With r2SCAN+SOC, we obtain for MoRe2Ti (Fm-3m, cubic) a calculated energy band gap of 0.00 eV.
Calculations on a (10-10) surface slab of AgLi (around 8 angstroms thick, outermost lithium swapped out for zinc) with PBE yield a calculated energy band gap of 0.00 eV.
Calculations on a (110) slab of InN5Sc3Y (I4mm, tetragonal) (4.6 Å thick) with HSE06+D3(BJ) yield a calculated energy band gap of 1.86 eV.
With HSE06, we obtain for AlAs2Ga2InSb2 (Pm, monoclinic) a calculated energy band gap of 0.93 eV.
With PBE0@PBE, we obtain for Sb2SeTe2 (R3m, rhombohedral) a calculated energy band gap of 0.61 eV. Measurements on Sb2SeTe2 (alloy, R-3m) find a band gap of 0.24 eV (300 K, infrared transmission).
Calculations on an atomically thin sheet of sodium metagallate (NaGaO2) with HSEsol yield a calculated energy band gap of 1.82 eV.
Calculations on a (0001) slab of GaInO3 (R-3, rhombohedral) (4.7 Å thick) with PBE yield a calculated energy band gap of 1.37 eV. As measured, bulk GaInO3 (β-Ga2O3 type, C2/m) has a band gap of 3.3 eV (approximate).
With HSE06, we obtain for a (100) slab of GeSc2SeTe3 (Imm2, orthorhombic) (8.7 Å thick) a calculated energy band gap of 1.09 eV.
With PBE, we obtain for L10 AuPd a calculated energy band gap of 0.00 eV.
Calculations on ReS3TeV (Pmn21, orthorhombic) with PBE+D3(BJ) yield a calculated energy band gap of 0.27 eV.
Calculations on a (100) slab of ordered RuP0.5As0.5 (Pmn21, orthorhombic) (8.0 Å thick) with PBE yield a calculated energy band gap of 0.00 eV.
Calculations on the (10-10) surface of wurtzite ZnO (P63mc) (8.5 Å film) with PBE+D3 yield a calculated energy band gap of 1.05 eV. Experimentally, bulk ZnO (wurtzite, P63mc) has a band gap of 3.2 eV.
Calculations on Ba2O6TiZr (P4/mmm, tetragonal) with GW (G0W0@PBE) yield a calculated energy band gap of 3.70 eV. In the lab, Ba2O6TiZr (alloy, Pm-3m) shows a band gap of 3.3 eV (diffuse reflectance).
Calculations on rock-salt silver monochloride with HSE06@PBE yield a calculated energy band gap of 2.36 eV. In experiments on it, the band gap is 3.2 eV (298 K).
Calculations on a (11-20) slab of ordered PbS0.5Se0.5 (P3m1, trigonal) (5.0 Å thick) with HSE06@PBE yield a calculated energy band gap of 2.34 eV. When bulk PbS0.5Se0.5 (alloy, Fm-3m) is measured, the band gap is 0.33 eV (300 K).
With HSE06@PBE, we obtain for a (001) slab of magnesium monoxide (MgO) (10.5 Å thick) a calculated energy band gap of 5.21 eV. Measurements on bulk MgO (Fm-3m) find a band gap of 7.8 eV.
With HSE06@PBE, we obtain for the (11-20) surface of MgZrO3 (R3c) (5.3 Å film) a calculated energy band gap of 5.71 eV.
Calculations on CoPtRhCuAl8 (Cmmm) with SCAN yield a calculated energy band gap of 0.00 eV.
Calculations on ordered Zn0.5Cd0.5As2 (F222, orthorhombic) with PBE yield a calculated energy band gap of 0.40 eV.
With GLLB-SC, we obtain for an atomically thin sheet of Pt3SSe3Te2 a calculated energy band gap of 1.69 eV.
With HSE06@PBE, we obtain for a (110) film of ZnSe (about 12 Å thick) a calculated energy band gap of 2.74 eV.
Calculations on Cd3HgPb2Se2Te4 (Cm, monoclinic) with r2SCAN yield a calculated energy band gap of 1.14 eV.
Calculations on a (11-20) slab of AuCoLi2Mg4 (R-3m, rhombohedral) (4.5 Å thick) with PBEsol yield a calculated energy band gap of 0.00 eV.
With LDA, we obtain for a (010) slab of CGeSi4 (Cm, monoclinic) (7.2 Å thick) (remark: doubtful: the gap is so narrow that the bands may be crossed or inverted) a calculated energy band gap of 0.08 eV.